Computed values

[PBEsol] Mn5Ge [No. 65] (remark: doubtful): net magnetic moment = 0.52 μB/atom
[PBEsol+SOC] TiMnRhGe [No. 216], at the lattice parameters of TiMnRhSn: net magnetic moment = 0.00 μB/atom
[PBEsol+SOC] Ca2RuPtO6 [C2/m]: net magnetic moment = 0.18 μB/atom
[MN15-L] VSeBr [No. 11], at 2 gigapascals: net magnetic moment = 0.67 μB/atom
[HSE06] Zr2FeAl3 [No. 166]: net magnetic moment = 0.42 μB/atom
[WC] Heusler FeCo2Ge [No. 225], uniaxial strain ∥ [110]: +2.4%, transverse dimensions constant: net magnetic moment = 1.38 μB/atom; vs expt.: unstrained FeCo2Ge (Heusler, Fm-3m): saturation moment per atom 1.48 μB
[WC] RuAuF6 [No. 148] (remark: not the ground state): net magnetic moment = 0.37 μB/atom
[PBEsol+SOC] Ag4RhNi [No. 97]: net magnetic moment = 0.17 μB/atom
[optB86b-vdW] TiCuAl [No. 74]: net magnetic moment = 0.32 μB/atom
[LDA] PdNi2 [No. 69]: net magnetic moment = 0.53 μB/atom
[SCAN] FePt2 [No. 71]: net magnetic moment = 1.28 μB/atom
[SCAN] Heusler TiCo2Ge, (110) plane strained biaxially by +2%, remaining dimensions unchanged: net magnetic moment = 0.50 μB/atom; vs expt.: unstrained TiCo2Ge (L2_1, Fm-3m): saturation moment per atom 0.485 μB
[LC-ωPBE] CuSiO3 [Pmma] (remark: not the ground state): net magnetic moment = 0.20 μB/atom
[PBEsol+SOC] Sc4Zr2Cr2ON [I4/mmm]: net magnetic moment = 0.55 μB/atom
[HSE06] SmAg2In [No. 139]: net magnetic moment = 0.00 μB/atom
[PBEsol] Heusler Co2FeSn [Fm-3m]: net magnetic moment = 1.39 μB/atom; vs expt.: Co2FeSn (Fm-3m): saturation moment per atom 1.295 μB (film, 5 K, magnetometry)
[HISS] Co3PdC [Pm-3m]: net magnetic moment = 1.34 μB/atom
[r2SCAN] Mn5Hg3S8 [No. 156] (remark: not the ground state): net magnetic moment = 1.56 μB/atom
[rVV10] SnVS4 [No. 160]: net magnetic moment = 0.17 μB/atom
[HSE06] K3LaTb2S6 [No. 12]: net magnetic moment = 1.00 μB/atom
[PBEsol] VPtGa [No. 189]: net magnetic moment = 0.16 μB/atom
[PBEsol+SOC] Sr2Cu2CoO2S2 [No. 139]: net magnetic moment = 0.20 μB/atom
[PBEsol] NaFeO6Br [No. 149], at the lattice parameters of NaFeO6I: net magnetic moment = 0.22 μB/atom
[HISS] CaMnCr4Se8 [No. 216], [111] axis strained uniaxially by +0.5%: net magnetic moment = 1.21 μB/atom